Computed values

Compound & Symmetry & Case & Functional & Remark & top zone-centre optical mode [cm^-1] & measured \\
\hline
KAuSe$_{2}$ & P4/mbm, tetragonal & -3% biaxial strain parallel to (100) & DFT-PBEsol & without LO-TO splitting & 234 & unstrained KAuSe2 (P4/mbm): highest zone-centre phonon = 231 cm⁻¹ (far-infrared absorption) \\
Mg$_{6}$NPAs$_{2}$ & Fm$\bar{3}$m, cubic & - & DFT-PBEsol & without LO-TO splitting & 564 & - \\
Li$_{2}$SnMg$_{2}$Te$_{4}$ & C2/m, monoclinic & - & DFT-PBEsol & without LO-TO splitting & 301 & - \\
SrCrF$_{6}$ & P312, trigonal & fixed SrMoF$_{6}$ cell & DFT-PBEsol & without LO-TO splitting & 586 & - \\
ordered Mg$_{0.75}$Cd$_{0.25}$ & Fm$\bar{3}$m, cubic & - & DFT-HSE06 & without LO-TO splitting & 229 & - \\
CrB-type MoB & - & +2.4% biaxial strain parallel to (100) & DFT-r2SCAN & without LO-TO splitting & 639 & - \\
WAlO4 & C2/m & +0.5% biaxial strain in the (010) plane & DFT-PBEsol & without LO-TO splitting & 863 & - \\
Zn$_{4}$InGaO$_{7}$ & P6$_{3}$/mmc, hexagonal & uniaxially strained by +2% along [1$\bar{1}$00] & DFT-PBEsol & without LO-TO splitting & 616 & - \\
A15 V$_{3}$Pt & - & +1.5% uniaxial deformation along [110], cell otherwise fixed & DFT-HSE06 & without LO-TO splitting & 277 & - \\
ZnO & - & -1% biaxial strain parallel to (10$\bar{1}$0) & DFT-r2SCAN & without LO-TO splitting & 548 & ZnO (P63mc): highest zone-centre phonon = 552 cm⁻¹ (the silent B1 mode, at 10 K, by inelastic neutron scattering, on a single crystal) \\
Ca$_{2}$Rh$_{3}$Zn & R$\bar{3}$m, rhombohedral & - & DFT-r2SCAN & without LO-TO splitting & 256 & - \\
PtCoO2 & R-3m & +2.4% biaxial strain in the (0001) plane & vdW-DF-C09 & without LO-TO splitting & 708 & unstrained PtCoO2 (delafossite, R-3m): highest zone-centre phonon = 728 cm⁻¹ (A1g, highest of Raman-active modes only, Raman scattering) \\
ordered In$_{0.6}$Ga$_{0.4}$As & Imm2, orthorhombic & - & PET-MAD-S 1.6 (machine-learned potential) & without LO-TO splitting & 246 & In0.6Ga0.4As (alloy, F-43m): highest zone-centre phonon = 255 cm⁻¹ (far-infrared reflectivity) \\
SrCu$_{4}$In & F$\bar{4}$3m, cubic & - & SevenNet-0 (machine-learned potential) & without LO-TO splitting & 216 & - \\
RuGe$_{2}$ & C2/m, monoclinic & P = 15 GPa & DFT-PBEsol & without LO-TO splitting & 377 & - \\
Sr$_{2}$PdAg & R3m, rhombohedral & - & PET-MAD-S 1.6 (machine-learned potential) & without LO-TO splitting & 174 & - \\
In5NAs4 & R3m & - & DFT-PBEsol & without LO-TO splitting & 485 & - \\
ordered ZrSe$_{1.5}$Te$_{0.5}$ & P3m1, trigonal & - & HSE06+D3(BJ) & without LO-TO splitting & 274 & - \\
Zn2SnSiN4 & I-4 & - & DFT (LDA) & without LO-TO splitting & 791 & - \\
PtNiTe$_{4}$ & P2/m, monoclinic & - & HSE06+D3(BJ) & without LO-TO splitting & 239 & - \\
Sr$_{2}$BiH$_{2}$ & I4/mmm, tetragonal & fixed Sr$_{2}$BiF$_{2}$ cell & DFT-HSE06 & without LO-TO splitting & 913 & - \\
InLaYAl & F-43m & - & DFT-r2SCAN & without LO-TO splitting & 206 & - \\
Al$_{5}$InAs$_{6}$ & P$\bar{3}$1m, trigonal & uniaxially strained by -3% along [1$\bar{1}$00] & DFT-PBEsol & without LO-TO splitting & 313 & - \\
GeSe2 & I4/mcm & - & DFT-PBEsol & doubtful: differences from other cells or methods may come from unequal k-meshes, smearings or other settings; without LO-TO splitting & 247 & - \\
CaCuIn5 & P4/mmm & - & DFT-PBEsol & without LO-TO splitting & 193 & - \\
Al7P5Sb2 & R3m & - & DFT-r2SCAN & without LO-TO splitting & 472 & - \\
CaZn$_{4}$Se$_{4}$Te & Imm2, orthorhombic & - & PET-MAD-S 1.6 (machine-learned potential) & without LO-TO splitting & 282 & - \\
LaAlGe$_{2}$ & P$\bar{3}$m1, trigonal & - & DFT-PBEsol & without LO-TO splitting & 280 & - \\
Ba2RuAlO6 & Fm-3m & - & SevenNet-l3i5 (machine-learned potential) & not the ground state; doubtful: the differences between the cells may be largely numerical noise or rounding; without LO-TO splitting & 681 & - \\
CdZnSeTe & P3m1, trigonal & -1.5% biaxial strain parallel to (0001) & DFT-HSE06 & without LO-TO splitting & 223 & - \\
CoZn & Pm$\bar{3}$m, cubic & - & MACE-MPA-0 (machine-learned potential) & without LO-TO splitting & 233 & - \\
Ge$_{3}$Si$_{6}$C & Cm, monoclinic & uniaxially strained by -3% along [001] & DFT-PBEsol & without LO-TO splitting & 654 & - \\